Q: What does PBEsol give for SbTe (Fm-3m, No. 225) (remark: doubtful)?
A: The density of states N(E) averaged over approximately EF ± 0.2 eV is 0.719 states/eV per atom and the Fermi velocity averaged over the Fermi surface is 12.52 10⁵ m/s.

Task: estimate the PBE+D3(BJ) result for WSe3 (P4/ncc) (-0.5% biaxial strain in the (001) plane).
Answer: electron band mass 0.31 m_e

Q: What does PBEsol give for Si2CN4 (Aea2, No. 41) (+2.4% (001) biaxial strain, out-of-plane dimension fixed)?
A: The E_strain is 21.00 meV/atom and the half-trace of the in-plane stress tensor (compression negative) is 10.32 GPa.

Q: What does PBE give for a 2D slab of hafnium(IV) selenide?
A: The IP is 5.58 eV.

Task: estimate the LDA result for Si2CGe (P3m1, No. 156) (-0.5% (0001) biaxial strain).
Answer: computed band gap Eg 0.00 eV

Q: What does PBEsol give for EuMg2Bi2 (P-3m1, No. 164) (+2.4% (0001) biaxial strain)?
A: The strain component in the direction normal to (0001) is -1.872 %.

Task: estimate the vdW-DF-cx result for silver sulfobromide (R3, No. 146) (remark: doubtful).
Answer: harmonic mean of the directional hole effective masses 1.118 m_e

Task: estimate the SevenNet-0 (machine-learned potential) result for GdCu5 (P6/mmm) (+2% uniaxial strain along [11-20], other dimensions held).
Answer: E_strain 2.610 meV/atom and uniaxial stress (+ tensile, − compressive) 2.702 GPa

Task: estimate the PET-OMat-S (machine-learned potential) result for In2YAlN4 (Cm, No. 8).
Answer: Hill shear modulus 52.10 GPa, Young's modulus (Voigt–Reuss–Hill average) 137.3 GPa, Poisson's ratio νH in the Hill approximation 0.318, longitudinal sound velocity vl (polycrystalline) 5.954 km/s, transverse sound velocity vt of the polycrystalline aggregate 3.077 km/s and θD from the mean sound velocity 414.5 K

Task: estimate the SevenNet-0 (machine-learned potential) result for Zn2SnGeO6 (R3).
Answer: elastic modulus C44 13.51 GPa, Poisson's ratio νH in the Hill approximation 0.405, longitudinal sound velocity vl (polycrystalline) 5.445 km/s, transverse sound velocity vt of the polycrystalline aggregate 2.174 km/s and θD from the mean sound velocity 328.4 K

Q: What does PBE give for NbMnB2 (Amm2, No. 38)?
A: The density of states N(E) averaged over approximately EF ± 0.2 eV is 0.499 states/eV per atom, the Fermi velocity averaged over the Fermi surface is 3.092 10⁵ m/s, the electron spin polarization in an energy window around EF is 37.57 % and the largest atomic spin magnetic moment is 2.143 μB.

Q: What does PBEsol give for TiC2O6 (C2, No. 5)?
A: The crystal density is 3.147 g/cm^3, the avg. NN distance rNN is 1.421 angstrom, the length of lattice vector a is 8.703 angstrom, the b-axis lattice constant is 4.090 angstrom, the unit-cell parameter c is 4.979 angstrom and the β (conventional cell) is 90.64 °.

Task: estimate the HSE06@PBE result for CuPt-ordered Ga0.5Al0.5As (pressurized to 1.5 GPa).
Answer: computed smallest direct gap 1.533 eV

Q: What does rSCAN give for AgCu2In (F-43m) (at 6 GPa)?
A: The computed band gap Eg is 0.00 eV.

Q: What does SevenNet-0 (machine-learned potential) give for nickeline (nickel monoarsenide) (P6_3/mmc, No. 194) (-0.8% (0001) biaxial strain)?
A: The V/N is 14.3 Å3/atom.
In the lab, unstrained NiAs (P63/mmc) shows a volume of 14.07 Å³/atom (diffraction).

Task: estimate the PBEsol result for ordered AlAs0.5Sb0.5 (P-4m2, No. 115).
Answer: V/N 26.0 Å3/atom